crystal & space group & theory & result & expt. \\
\hline
orthorhombic Ge2 N4 Ti1 & No. 62 & r2SCAN+rVV10 & theoretical density 4.89 g cm⁻³; energy relative to the most stable decomposition products 58 meV atom⁻¹; cohesive energy 5.29 eV per atom & - \\
tetragonal Mn-Fe-Sn compound Mn2FeSn & No. 123 & DFT (r2SCAN) & modulus of rigidity 52 GPa; modulus of elasticity 132 GPa & - \\
monoclinic lanthanum cobalt oxide LaCoO3 & No. 15 & hybrid DFT (HSE06) & calculated energy band gap 2.4 eV & LaCoO3 (rhombohedral distorted perovskite, R-3c): band gap = 0.6 eV \\
orthorhombic scandium magnesium silicide Sc3MgSi & No. 64 & DFT (r2SCAN) & formation energy -0.3 eV per atom & - \\
tetragonal V-Mn-Fe compound V4MnFe3 & No. 115 & DFT (r2SCAN) & theoretical density 7.05 g cm⁻³; energy relative to the most stable decomposition products 138 meV atom⁻¹; cohesive energy 4.49 eV per atom; DOS at EF 0.89 per eV per atom & - \\
CsK3CdAsP & R3m & hybrid DFT (HSE06) & calculated energy band gap 1.2 eV & - \\
triclinic bismuth manganese fluoride BiMnF6 & No. 2 & r2SCAN+U+rVV10 & formation energy -2.7 eV per atom & - \\
IrBeAl & I4mm & DFT (r2SCAN) & magnetization M 0.0 μB per atom & - \\